DFT results

At the r2SCAN meta-GGA level, tetragonal TaBiCa2O6 (P4/mmm) shows a mean atomic volume of 14.9 Å³/atom. According to DFT (PBE), hexagonal Co3FeNb2 (P63/mmc) has a mean atomic volume of 12.9 Å³/atom. According to MACE-MPA-0 (machine-learned potential), trigonal ordered Ge0.5Sn0.5Ta2C2 (P3m1) has a mean atomic volume of 15.6 Å³/atom. At the DFT (PBE) level, orthorhombic MoTi (Cmmm) (P = 12 GPa) shows a mean atomic volume of 15.0 Å³/atom. According to DFT (PBE), orthorhombic ordered In0.5Ga0.5P0.5Sb0.5 (Pmm2) (-0.8% (001) biaxial strain) has a mean atomic volume of 27.9 Å³/atom. At the PET-OMat-S (machine-learned potential) level, L10 AuCu (P4/mmm) (+2% biaxial strain in the (001) plane) shows a mean atomic volume of 14.9 Å³/atom. In the lab, unstrained AuCu (P4/mmm) shows a volume of 14.39 Å³/atom (diffraction). According to DFT (PBE), orthorhombic vanadium dioxide (Pmc21) (P = 3 GPa) (remark: not the ground state; doubtful: the cells may differ in a second way, such as a distortion that only some of them made, so their differences needn't come from the stated change) has a mean atomic volume of 10.5 Å³/atom. When VO2 (P21/c) at ambient pressure is measured, the volume is 9.84 Å³/atom (diffraction). According to MACE-MPA-0 (machine-learned potential), Na2TaNbO6 (Pmm2) has a mean atomic volume of 12.9 Å³/atom. At the DFT (PBEsol) level, Ta (Im-3m) shows a mean atomic volume of 17.7 Å³/atom. Measurements on it find a volume of 18.06 Å³/atom (diffraction). According to DFT (PBEsol), orthorhombic CSi5 (Imm2) has a mean atomic volume of 16.2 Å³/atom. At the PET-OMat-S (machine-learned potential) level, Pb2HfTiO6 (P4mm) shows a mean atomic volume of 13.9 Å³/atom. At the rigid-ion Morse (force field) level, Ba2SnTiO6 (P4/mmm) (-2% biaxial strain in the (001) plane) shows a mean atomic volume of 13.2 Å³/atom. According to MACE-MPA-0 (machine-learned potential), SnIn (Fd-3m) has a mean atomic volume of 27.4 Å³/atom. At the PBE+D3(BJ) level, hexagonal ordered W0.25Mo0.75S1.5Se0.5 (P-6m2) (+1.5% axial strain in the [11-20] direction) shows a mean atomic volume of 18.0 Å³/atom. At the MACE-MPA-0 (machine-learned potential) level, cubic ordered VNiSn0.25Si0.75 (P-43m) (-1.6% axial strain in the [111] direction) shows a mean atomic volume of 14.4 Å³/atom. According to r2SCAN meta-GGA, orthorhombic Cd2PbSeTe2 (Imm2) has a mean atomic volume of 36.8 Å³/atom. According to DFT-LDA, SrAl2ZrO6 (I-42m) (at 2.5 GPa) has a mean atomic volume of 9.7 Å³/atom. According to DFT (PBEsol), SnGeC3 (R3m) has a mean atomic volume of 12.5 Å³/atom. At the DFT (PBEsol) level, tetragonal ordered ZnSe0.5Te0.5 (P-4m2) shows a mean atomic volume of 25.0 Å³/atom. At the DFT (PBEsol) level, cubic Zn3O4 (Fd-3m) shows a mean atomic volume of 10.6 Å³/atom. At the PET-OMAD-S (machine-learned potential) level, rhombohedral InScO3 (R32) (-0.8% axial strain in the [11-20] direction) shows a mean atomic volume of 12.2 Å³/atom. According to DFT (PBE), cubic Pb2Co2Tb5Er3 (F-43m) has a mean atomic volume of 26.2 Å³/atom. At the DFT-LDA level, orthorhombic VGaCs4P4 (I222) shows a mean atomic volume of 30.8 Å³/atom. At the r2SCAN meta-GGA level, L10 iron palladium (P = 7.5 GPa) shows a mean atomic volume of 13.2 Å³/atom. According to DFT (PBE), MoRuSe2Te2 (P2/m) (at 4 GPa) has a mean atomic volume of 21.0 Å³/atom. According to DFT (PBEsol), cubic HgY (Pm-3m) has a mean atomic volume of 24.0 Å³/atom. When it is measured, the volume is 24.92 Å³/atom (diffraction). At the r2SCAN meta-GGA level, trigonal Ta2ZrC3 (P-3m1) shows a mean atomic volume of 11.7 Å³/atom. At the CHGNet 0.3.0 (machine-learned potential) level, Sr2TiN2F2 (I4/mmm) (at 10 GPa) shows a mean atomic volume of 13.8 Å³/atom. At the r2SCAN meta-GGA level, tetragonal PdLi2H4 (I4/mmm) shows a mean atomic volume of 9.5 Å³/atom. According to DFT-LDA, tetragonal Sn2KCl5 (I4/mcm) (P = 2 GPa) has a mean atomic volume of 22.9 Å³/atom. At the DFT (PBEsol) level, Al6TeO12 (R-3) shows a mean atomic volume of 9.1 Å³/atom. According to r2SCAN meta-GGA, orthorhombic In2Ag9Au (Cmmm) (P = 6 GPa) has a mean atomic volume of 17.1 Å³/atom.